DFT results

* Li7Ag2N3 (#166): MACE-MPA-0+D3(BJ) (machine-learned potential) polycrystalline shear modulus in the Voigt-Reuss-Hill approximation 39.88 GPa, Hill Young's modulus E_H 100.9 GPa, elastic stiffness coefficient c11 133.5 GPa, elastic stiffness coefficient c12 39.66 GPa, elastic stiffness coefficient c13 18.24 GPa, elastic stiffness coefficient c33 234.9 GPa
* Ba2FeNbO6 (P4/mmm): PET-OMat-S (machine-learned potential) (remark: not the ground state) polycrystalline shear modulus in the Voigt-Reuss-Hill approximation 87.40 GPa, Hill Young's modulus E_H 216.7 GPa, elastic stiffness coefficient c11 273.3 GPa, elastic stiffness coefficient c12 88.93 GPa, elastic stiffness coefficient c13 86.32 GPa, elastic stiffness coefficient c33 195.3 GPa
* PdCo2Pt3Ni2 (#99): MACE-MPA-0 (machine-learned potential) polycrystalline shear modulus in the Voigt-Reuss-Hill approximation 90.55 GPa, Hill Young's modulus E_H 237.9 GPa, elastic stiffness coefficient c11 362.1 GPa, elastic stiffness coefficient c12 114.7 GPa, elastic stiffness coefficient c13 175.8 GPa, elastic stiffness coefficient c33 265.5 GPa
* WNbSi2 (#166): PET-OMat-S (machine-learned potential) polycrystalline shear modulus in the Voigt-Reuss-Hill approximation 63.50 GPa, Hill Young's modulus E_H 168.3 GPa, elastic stiffness coefficient c11 248.2 GPa, elastic stiffness coefficient c12 103.2 GPa, elastic stiffness coefficient c13 139.2 GPa, elastic stiffness coefficient c33 188.5 GPa
* B2NP (P-6m2): rev-vdW-DF2 polycrystalline shear modulus in the Voigt-Reuss-Hill approximation 42.78 GPa, Hill Young's modulus E_H 110.7 GPa, elastic stiffness coefficient c11 433.5 GPa, elastic stiffness coefficient c12 227.7 GPa, elastic stiffness coefficient c13 0.10 GPa, elastic stiffness coefficient c33 31.45 GPa
* NbWCrN3 (#156): MACE-MPA-0 (machine-learned potential) (remark: not the ground state) polycrystalline shear modulus in the Voigt-Reuss-Hill approximation 142.9 GPa, Hill Young's modulus E_H 376.1 GPa, elastic stiffness coefficient c11 570.0 GPa, elastic stiffness coefficient c12 245.1 GPa, elastic stiffness coefficient c13 188.8 GPa, elastic stiffness coefficient c33 673.2 GPa
* InGaN2 (P-4m2): GGA-PBE polycrystalline shear modulus in the Voigt-Reuss-Hill approximation 69.56 GPa, Hill Young's modulus E_H 179.2 GPa, elastic stiffness coefficient c11 253.1 GPa, elastic stiffness coefficient c12 53.15 GPa, elastic stiffness coefficient c13 113.8 GPa, elastic stiffness coefficient c33 200.6 GPa
* AlVTe4 (I-4): PET-OMat-S (machine-learned potential) polycrystalline shear modulus in the Voigt-Reuss-Hill approximation 8.32 GPa, Hill Young's modulus E_H 20.91 GPa, elastic stiffness coefficient c11 22.89 GPa, elastic stiffness coefficient c12 7.78 GPa, elastic stiffness coefficient c13 10.51 GPa, elastic stiffness coefficient c33 26.13 GPa
* wurtzite zinc(II) selenide (#186): SevenNet-0 (machine-learned potential) polycrystalline shear modulus in the Voigt-Reuss-Hill approximation 22.65 GPa, Hill Young's modulus E_H 60.08 GPa, elastic stiffness coefficient c11 88.97 GPa, elastic stiffness coefficient c12 46.46 GPa, elastic stiffness coefficient c13 35.77 GPa, elastic stiffness coefficient c33 104.2 GPa; vs measured: ZnSe (F-43m): shear modulus 29.1 GPa; ZnSe (cubic, F-43m): Young's modulus 67.2 GPa
* anatase-type SnO2 (I41/amd): GGA-PBEsol polycrystalline shear modulus in the Voigt-Reuss-Hill approximation 50.14 GPa, Hill Young's modulus E_H 135.5 GPa, polycrystalline Poisson's ratio ν (Hill average) 0.352, longitudinal acoustic velocity (polycrystalline average) 6.008 km/s, aggregate shear-wave velocity V_S 2.874 km/s, θ_D from the mean sound velocity 401.7 K; vs measured: SnO2 (P42/mnm): shear modulus 101.8 GPa (single crystal, average of measured elastic constants), Young's modulus 236 GPa (298 K), Poisson's ratio 0.29 (298 K); SnO2 (rutile, P42/mnm): longitudinal speed of sound 6.91 km/s (polycrystal), transverse speed of sound 3.75 km/s (polycrystal), Debye temperature 563 K
* Ca3Au3SbPAs (#174): MACE-MPA-0 (machine-learned potential) polycrystalline shear modulus in the Voigt-Reuss-Hill approximation 21.23 GPa, Hill Young's modulus E_H 57.05 GPa, elastic stiffness coefficient c11 87.08 GPa, elastic stiffness coefficient c12 50.49 GPa, elastic stiffness coefficient c13 48.12 GPa, elastic stiffness coefficient c33 80.75 GPa
* Cu3ZnS4 (P3m1): MACE-MPA-0 (machine-learned potential) polycrystalline shear modulus in the Voigt-Reuss-Hill approximation 22.66 GPa, Hill Young's modulus E_H 61.61 GPa, elastic stiffness coefficient c11 107.5 GPa, elastic stiffness coefficient c12 63.06 GPa, elastic stiffness coefficient c13 48.50 GPa, elastic stiffness coefficient c33 121.2 GPa
* thallium metal (#194): PET-OMat-S (machine-learned potential) polycrystalline shear modulus in the Voigt-Reuss-Hill approximation 2.49 GPa, Hill Young's modulus E_H 7.26 GPa, elastic stiffness coefficient c11 30.39 GPa, elastic stiffness coefficient c12 26.40 GPa, elastic stiffness coefficient c13 25.84 GPa, elastic stiffness coefficient c33 36.60 GPa; vs measured: shear modulus 2.67 GPa, Young's modulus 8 GPa (hcp), C11 40.8 GPa (single crystal, 300 K, ultrasonic pulse-echo), C12 35.4 GPa (hexagonal, single crystal, 298 K, adiabatic), C13 28.96 GPa (alpha, hcp, single crystal, 295 K, adiabatic), C33 54.9 GPa (hexagonal, single crystal, 298 K)
* ordered InGa0.5Al0.5S3 (#187): MACE-MPA-0 (machine-learned potential) polycrystalline shear modulus in the Voigt-Reuss-Hill approximation 30.59 GPa, Hill Young's modulus E_H 81.63 GPa, elastic stiffness coefficient c11 119.6 GPa, elastic stiffness coefficient c12 80.50 GPa, elastic stiffness coefficient c13 47.05 GPa, elastic stiffness coefficient c33 149.8 GPa
* RuTiCN (#186): MACE-MPA-0 (machine-learned potential) polycrystalline shear modulus in the Voigt-Reuss-Hill approximation 73.22 GPa, Hill Young's modulus E_H 194.7 GPa, elastic stiffness coefficient c11 309.2 GPa, elastic stiffness coefficient c12 130.9 GPa, elastic stiffness coefficient c13 121.4 GPa, elastic stiffness coefficient c33 353.3 GPa
* TlLuTe2 (R-3m): PET-OMat-S (machine-learned potential) polycrystalline shear modulus in the Voigt-Reuss-Hill approximation 18.45 GPa, Hill Young's modulus E_H 46.25 GPa, elastic stiffness coefficient c11 56.35 GPa, elastic stiffness coefficient c12 16.25 GPa, elastic stiffness coefficient c13 21.43 GPa, elastic stiffness coefficient c33 50.23 GPa
* trigonal tellurium: PBE+D4 polycrystalline shear modulus in the Voigt-Reuss-Hill approximation 24.55 GPa, Hill Young's modulus E_H 60.72 GPa, elastic stiffness coefficient c11 58.71 GPa, elastic stiffness coefficient c12 13.70 GPa, elastic stiffness coefficient c13 34.38 GPa, elastic stiffness coefficient c33 85.04 GPa; vs measured: shear modulus 16.7 GPa (polycrystal, 298 K), Young's modulus 39.23 GPa (298 K), C11 33 GPa (single crystal), C12 9 GPa (single crystal, 293 K, ultrasonic), C13 25.7 GPa (single crystal), C33 71.7 GPa (trigonal, single crystal, 298 K)
* TlGaF4 (#119): PET-MAD-S 1.6 (machine-learned potential) polycrystalline shear modulus in the Voigt-Reuss-Hill approximation 10.78 GPa, Hill Young's modulus E_H 28.60 GPa, elastic stiffness coefficient c11 47.69 GPa, elastic stiffness coefficient c12 16.70 GPa, elastic stiffness coefficient c13 20.63 GPa, elastic stiffness coefficient c33 36.52 GPa
* Ti2Pt2GeSi (Pmn21): MACE-MPA-0 (machine-learned potential) polycrystalline shear modulus in the Voigt-Reuss-Hill approximation 80.74 GPa, Hill Young's modulus E_H 212.4 GPa, polycrystalline Poisson's ratio ν (Hill average) 0.316, longitudinal acoustic velocity (polycrystalline average) 5.338 km/s, aggregate shear-wave velocity V_S 2.771 km/s, θ_D from the mean sound velocity 370.8 K
* Ga3P2As (#156): GFN1-xTB (tight binding) polycrystalline shear modulus in the Voigt-Reuss-Hill approximation 34.39 GPa, Hill Young's modulus E_H 87.70 GPa, elastic stiffness coefficient c11 115.7 GPa, elastic stiffness coefficient c12 45.39 GPa, elastic stiffness coefficient c13 34.47 GPa, elastic stiffness coefficient c33 124.9 GPa
* In4PSb3 (P3m1): PET-OMat-S (machine-learned potential) polycrystalline shear modulus in the Voigt-Reuss-Hill approximation 19.14 GPa, Hill Young's modulus E_H 49.46 GPa, elastic stiffness coefficient c11 66.53 GPa, elastic stiffness coefficient c12 30.25 GPa, elastic stiffness coefficient c13 20.17 GPa, elastic stiffness coefficient c33 82.60 GPa
* Ta2TiVO8 (#44): PET-OMat-S (machine-learned potential) polycrystalline shear modulus in the Voigt-Reuss-Hill approximation 85.20 GPa, Hill Young's modulus E_H 223.0 GPa
* WMoTe4 (P-6m2): LDA+SOC polycrystalline shear modulus in the Voigt-Reuss-Hill approximation 37.49 GPa, Hill Young's modulus E_H 88.06 GPa, elastic stiffness coefficient c11 143.6 GPa, elastic stiffness coefficient c12 29.66 GPa, elastic stiffness coefficient c13 14.22 GPa, elastic stiffness coefficient c33 52.94 GPa
* K4ZnAs2 (#166): GGA-PBEsol polycrystalline shear modulus in the Voigt-Reuss-Hill approximation 7.93 GPa, Hill Young's modulus E_H 20.51 GPa, elastic stiffness coefficient c11 30.09 GPa, elastic stiffness coefficient c12 9.71 GPa, elastic stiffness coefficient c13 7.24 GPa
* Sc2F3Br3 (R3): SevenNet-0+D3(BJ) (machine-learned potential) polycrystalline shear modulus in the Voigt-Reuss-Hill approximation 9.68 GPa, Hill Young's modulus E_H 25.51 GPa, elastic stiffness coefficient c11 68.32 GPa, elastic stiffness coefficient c12 31.77 GPa, elastic stiffness coefficient c13 7.53 GPa, elastic stiffness coefficient c33 22.50 GPa
* CuH (P63mc): PBE+D3(BJ) polycrystalline shear modulus in the Voigt-Reuss-Hill approximation 35.22 GPa, Hill Young's modulus E_H 96.71 GPa, elastic stiffness coefficient c11 173.1 GPa, elastic stiffness coefficient c12 105.5 GPa, elastic stiffness coefficient c13 102.8 GPa
* CaLa2Sc (#164): PET-OMAD-S (machine-learned potential) polycrystalline shear modulus in the Voigt-Reuss-Hill approximation 3.95 GPa, Hill Young's modulus E_H 11.24 GPa, elastic stiffness coefficient c11 31.38 GPa, elastic stiffness coefficient c12 29.59 GPa, elastic stiffness coefficient c13 13.71 GPa, elastic stiffness coefficient c33 46.02 GPa
* TaVO4 (P-421m): PET-OMat-S (machine-learned potential) polycrystalline shear modulus in the Voigt-Reuss-Hill approximation 86.96 GPa, Hill Young's modulus E_H 229.1 GPa, elastic stiffness coefficient c11 276.9 GPa, elastic stiffness coefficient c12 189.1 GPa, elastic stiffness coefficient c13 144.5 GPa, elastic stiffness coefficient c33 377.3 GPa
* Fe6PtPd (#123): EAM (force field) polycrystalline shear modulus in the Voigt-Reuss-Hill approximation 42.80 GPa, Hill Young's modulus E_H 117.1 GPa, elastic stiffness coefficient c11 169.0 GPa, elastic stiffness coefficient c12 137.0 GPa, elastic stiffness coefficient c13 138.4 GPa, elastic stiffness coefficient c33 167.7 GPa
* nickel(II) selenide (#131): PET-OMat-S (machine-learned potential) polycrystalline shear modulus in the Voigt-Reuss-Hill approximation 16.91 GPa, Hill Young's modulus E_H 47.49 GPa, elastic stiffness coefficient c11 122.0 GPa, elastic stiffness coefficient c12 28.99 GPa, elastic stiffness coefficient c13 81.65 GPa, elastic stiffness coefficient c33 184.5 GPa
* In2GaPAs2 (I-4m2): GGA-PBE (remark: doubtful) polycrystalline shear modulus in the Voigt-Reuss-Hill approximation 29.51 GPa, Hill Young's modulus E_H 75.16 GPa, elastic stiffness coefficient c11 97.51 GPa, elastic stiffness coefficient c12 26.41 GPa, elastic stiffness coefficient c13 41.35 GPa, elastic stiffness coefficient c33 84.98 GPa
* ZnSiSe3 (#161), at the lattice parameters of ZnSiS3: MACE-MPA-0 (machine-learned potential) polycrystalline shear modulus in the Voigt-Reuss-Hill approximation 23.95 GPa, Hill Young's modulus E_H 68.37 GPa, elastic stiffness coefficient c11 200.4 GPa, elastic stiffness coefficient c12 141.7 GPa, elastic stiffness coefficient c13 129.2 GPa, elastic stiffness coefficient c33 212.8 GPa